Calculations on ordered WTe1.5S0.5 (#8) with r²SCAN+rVV10 yield a mean spacing of the layers of 7.187 Å.
With PBEsol, we obtain for the (11-20) surface of Pb2SSe (P3m1) (6.3 Å film) a surface energy of 0.50 J/m².
With PBE, we obtain for O-site N (site 5 of 5) in Y2GeSiO7 (#8) (1 in 21) a substitution energy of 5.15 eV.
With WC, we obtain for S-site Cl (site 3 of 5) in Sn3S5Se (#156) (20% Cl) a computed gap between filled and empty levels of 0.000 eV.
Calculations on β-gallia (#12) with r²SCAN+D3(BJ) yield a computed smallest direct gap of 2.654 eV. In the lab, Ga2O3 (C2/m) shows a smallest direct gap of 4.9 eV (β, ARPES).
With PBE+D3(BJ), we obtain for MnGaAlSe4 (#160) a computed band gap of 0.00 eV.
With PBE, we obtain for the (010) surface plane of AlNbO4 (aluminum orthoniobate) (#65) (6.5 Å film) an electron affinity of 4.27 eV.
Calculations on a sheet of PtPBr (P3m1) (1 layer) with LDA (remark: doubtful) yield an ionization potential of 5.77 eV.
With PBE+D3(BJ), we obtain for the (10-11) surface of InGaO3 (R-3) (8.6 Å film) an electron affinity of 5.21 eV.
With LDA, we obtain for the (110) surface plane of ordered PbTe0.5S0.5 (#123) (12.6 Å film) a computed band gap of 0.48 eV.
Calculations on the (11-20) surface plane of VMoN2 (#194) (4.2 Å film) with r²SCAN yield a surface energy of 2.83 J/m².
With PBEsol, we obtain for a neutral I vacancy in NaAg2Br2I (P3m1) (24-atom cell, from the pure elements) a defect formation energy of 2.36 eV.
With rev-vdW-DF2, we obtain for a two-dimensional (2D) nanosheet of 1T-hafnium(IV) sulfide (#164) (2 layers) a cleavage energy of 0.36 J/m².
With PBEsol, we obtain for CsCl-type ScAg a density of states within about 0.4 eV of the Fermi level of 0.950 states/eV per atom.
With AM05, we obtain for the (11-20) surface plane of gamma-molybdenum monocarbide (8.7 Å film) a density of states within about 0.2 eV of the Fermi level of 0.465 states/eV per atom.
Calculations on the (100) surface plane of D023 zirconium trialuminide (#139) (6.0 Å film) with SevenNet-0 (machine-learned potential) yield a surface energy of 1.56 J/m².
With LAK, we obtain for a neutral Cu antisite on the Mo site (next to 12 Al) in Mo2CuAl5 (#123) (32-atom cell) a density of states within about 0.4 eV of the Fermi level of 0.187 states/eV per atom.
With PBEsol, we obtain for Fe2RhCo (#225) an elastic constant C12 of 192.4 GPa, an elastic constant C44 of 122.8 GPa, a largest spin moment on one atom of 2.923 μB, a Poisson's ratio (Hill average) of 0.339, a longitudinal speed of sound in a polycrystal of 5.913 km/s and a transverse speed of sound in a polycrystal of 2.918 km/s.
With r²SCAN, we obtain for the (110) surface plane of B19 MoIr (#51) (10.6 Å film) a work function of 4.49 eV.
Calculations on the (010) surface plane of ordered Cd0.5Zn0.5Se (#8) (10.3 Å film) with PBEsol yield a surface energy of 0.32 J/m².
Calculations on ordered In3Te3.5Se0.5 (#160) (far pair) with r²SCAN+D3(BJ) yield an interaction energy of the pair (negative for attraction) of -0.026 eV.
Calculations on GeSc2Te4 (#119) with PBEsol yield a volume of 27.8 Å³ per atom.
With PBE, we obtain for the (10-10) surface of ZrTaC2 (R-3m) (4.7 Å film) a surface energy of 3.70 J/m².
Calculations on PtBi2 (platinum dibismuthide) (#139) with PET-MAD-S 1.6 (machine-learned potential) yield an elastic constant C44 of 2.40 GPa, a Poisson's ratio (Hill average) of 0.442, a longitudinal speed of sound in a polycrystal of 1.942 km/s, a transverse speed of sound in a polycrystal of 0.626 km/s and an elastic Debye temperature of 71.98 K. Experiment gives PtBi2 (cubic beta phase, Pa-3) a Debye temperature of 199 K (single crystal, calorimetric, relaxation calorimetry).
With vdW-DF-C09, we obtain for the (100) surface plane of TiWO5 (#31) (7.6 Å film) an ionization potential of 6.79 eV.
With PBE+D3(BJ), we obtain for a two-dimensional (2D) nanosheet of MoSeTe (#160) (1 layer) an energy of formation of -0.34 eV per atom.
With PBEsol, we obtain for Bi-site Pb in Li3BiS3 (#161) (25% Pb) a lattice constant a of 10.78 Å, a lattice constant c of 7.968 Å, a mean distance from the doped site to its 3 nearest neighbours of 2.626 Å and a change in volume per atom of 0.063 %.
With MACE-MPA-0+D3(BJ) (machine-learned potential), we obtain for ordered In0.5Ga0.5AlO3 (#8) an energy of formation of -2.44 eV per atom.
With rev-vdW-DF2, we obtain for a sheet of α-GeSe (Pnma) (2 layers) an ionization potential of 4.70 eV. As measured, GeSe (orthorhombic (GeS-type, Pnma)) has an ionisation energy of 5.47 eV (photoemission).
Calculations on the (001) surface plane of rutile hafnium dioxide (#136) (6.4 Å film) with PBEsol yield an ionization potential of 6.52 eV.
With r²SCAN+rVV10, we obtain for a two-dimensional (2D) nanosheet of GeSb2Te4 (GST-124) (#160) (2 layers) a mean distance to the nearest neighbour of 2.962 Å, a height between the outermost atoms of 25.15 Å and a mean spacing of the layers of 14.12 Å.
Calculations on WMoGeSi3 (P4mm) with LDA yield a density of states within about 0.4 eV of the Fermi level of 0.159 states/eV per atom.